MgZr3 [Cmcm]
functional: PBEsol
formation energy: 0.07 eV per atom

Zn2SeTe [R3m], +3% biaxial strain in the (0001) plane, other dimensions held
functional: PBEsol
lowest optical phonon at the zone centre (negative if imaginary): 47.97 cm⁻¹

Y2ScGaN [P4/mmm]
functional: PBEsol
volume: 19.2 Å³ per atom

BaSr2CaSe4 [P2/m]
functional: PET-OMAD-S+D3(BJ) (machine-learned potential)
remark: without LO-TO splitting
highest zone-center phonon frequency: 192 cm⁻¹

CuGaSeTe [I212121]
functional: SCAN
calculated band gap: 0.42 eV
measured: CuGaSeTe (I-42d): band gap 1.5 eV (film, optical transmittance and reflectance)

LiVOsGe [F-43m], on the lattice of LiVOsSi
functional: PBE0
calculated smallest direct gap: 2.275 eV

Ta5NbC4 [P4/m], at 1.5 GPa
functional: r2SCAN+SOC
volume: 12.0 Å³ per atom

YHOSe [P2_1/m], -4.5% biaxial strain in the (001) plane, other dimensions held
functional: PBEsol
energy relative to the unstrained cell: 39.59 meV/atom
mean in-plane stress, positive in tension: -9.569 GPa

Ge3In2S6 [R3m], on the lattice of Ge3Bi2S6
functional: rVV10
lowest optical phonon at the zone centre (negative if imaginary): 21.51 cm⁻¹

TaFe2Al [Fm-3m], on the lattice of VFe2Al
functional: WC
largest spin moment on one atom: 0.000 μB

Cs2HgClBr3 [Immm], -1% biaxial strain in the (100) plane
functional: r2SCAN+rVV10+SOC
calculated smallest direct gap: 2.355 eV

BeTe [F-43m], +2.25% shear strain between [110] and [001]
functional: PBEsol on HSE06 bands + spin-orbit coupling
electron mobility at 300 K (mean over directions): 372.8 cm²/(V s)
hole mobility at 300 K (mean over directions): 716.1 cm²/(V s)
measured: unstrained BeTe (zincblende, F-43m): hole mobility 20 cm²/(V s) (298 K)

MgHgO2 [Pmmn]
functional: TASK
calculated band gap: 0.25 eV

NiGeO3 [R-3]
functional: PBEsol
remark: doubtful
hole mass (harmonic mean over directions): 5.072 m_e

Ti2Ni3 [C2/m]
functional: r2SCAN
density of states within about 0.2 eV of the Fermi level: 0.863 states/eV per atom

NbRuCo2 [P4/mmm], +4.5% shear strain between [001] and [110]
functional: PET-MAD-S 1.6 (machine-learned potential)
remark: without LO-TO splitting
highest zone-center phonon frequency: 265 cm⁻¹